Computed values

## Sn3CdZnO8 (space group Cm)
r2SCAN results
lattice parameter a: 10.27 angstrom
unit cell dimension b: 6.234 angstrom
unit-cell edge length c: 5.412 angstrom
density: 6.490 g/cm3
average nearest-neighbor distance: 2.049 angstrom
β (conventional cell): 102.0 deg

## Sn2Ge3S2Se3 (space group R3m), -0.75% uniaxial strain along [0001]
r2SCAN results
lattice parameter a: 3.958 angstrom
unit-cell edge length c: 54.09 angstrom
density: 5.135 g/cm3
average nearest-neighbor distance: 2.663 angstrom
minimum distance from Sn to its nearest neighbors: 2.685 angstrom
first-shell Sn bond distance (max.): 3.367 angstrom

## ScBr2I (space group C2/m)
HSE06+D3 results
lattice parameter a: 6.763 angstrom
unit cell dimension b: 12.26 angstrom
unit-cell edge length c: 6.960 angstrom
density: 3.963 g/cm3
average nearest-neighbor distance: 2.707 angstrom
β (conventional cell): 105.6 deg

## CsCl-type PdMn
r2SCAN results
remark: not the ground state
lattice parameter a: 3.111 angstrom
density: 8.901 g/cm3
average nearest-neighbor distance: 2.694 angstrom
minimum distance from Mn to its nearest neighbors: 2.694 angstrom
first-shell Mn bond distance (max.): 2.694 angstrom
measured: a = 3.15 Å (diffraction)

## Al2NP (space group Pmc2_1), pressure: 4 GPa
r2SCAN results
lattice parameter a: 3.434 angstrom
unit cell dimension b: 5.983 angstrom
unit-cell edge length c: 5.565 angstrom
density: 2.873 g/cm3
average nearest-neighbor distance: 2.007 angstrom
minimum distance from Al to its nearest neighbors: 1.895 angstrom

## Al2GaP2As (space group P3m1), ε_[11-20] = +2%, uniaxial
r2SCAN results
lattice parameter a: 3.915 angstrom
unit-cell edge length c: 9.550 angstrom
density: 3.370 g/cm3
average nearest-neighbor distance: 2.380 angstrom
minimum distance from Ga to its nearest neighbors: 2.386 angstrom
first-shell Ga bond distance (max.): 2.452 angstrom

## SrBa2O3 (space group Immm), ε_[010] = -3%, uniaxial
r2SCAN results
lattice parameter a: 3.841 angstrom
unit cell dimension b: 5.255 angstrom
unit-cell edge length c: 11.66 angstrom
density: 5.788 g/cm3
average nearest-neighbor distance: 2.625 angstrom
minimum distance from Ba to its nearest neighbors: 2.632 angstrom

## Ti5S2Se6Te2 (space group P3m1)
r2SCAN+rVV10 results
lattice parameter a: 3.555 angstrom
unit-cell edge length c: 30.96 angstrom
density: 5.059 g/cm3
average nearest-neighbor distance: 2.542 angstrom
minimum distance from Se to its nearest neighbors: 2.512 angstrom
first-shell Se bond distance (max.): 2.576 angstrom

## WMoSc2Mg2O8 (space group C2/m)
HSE06 results
remark: not the ground state
lattice parameter a: 10.59 angstrom
unit cell dimension b: 6.313 angstrom
unit-cell edge length c: 5.842 angstrom
density: 5.556 g/cm3
average nearest-neighbor distance: 2.013 angstrom
β (conventional cell): 123.2 deg

## CuRbO2 (space group Cmcm)
HSE06 results
lattice parameter a: 4.886 angstrom
unit cell dimension b: 11.94 angstrom
unit-cell edge length c: 5.394 angstrom
density: 3.822 g/cm3
average nearest-neighbor distance: 2.062 angstrom
mean bond length at the Cu site for 4-fold coordination: 1.812 angstrom
measured: a = 4.78, b = 12.02, c = 5.43 Å (diffraction, on the paper's own axes)

## RbCO3 (space group R-3c)
r2SCAN results
lattice parameter a: 5.754 angstrom
unit-cell edge length c: 21.09 angstrom
density: 2.397 g/cm3
average nearest-neighbor distance: 1.595 angstrom
minimum distance from Rb to its nearest neighbors: 2.905 angstrom
first-shell Rb bond distance (max.): 2.905 angstrom

## Cs3Au2Br (space group Immm), at 3 GPa
r2SCAN results
lattice parameter a: 4.136 angstrom
unit cell dimension b: 6.828 angstrom
unit-cell edge length c: 16.53 angstrom
density: 6.205 g/cm3
average nearest-neighbor distance: 3.414 angstrom
minimum distance from Br to its nearest neighbors: 3.414 angstrom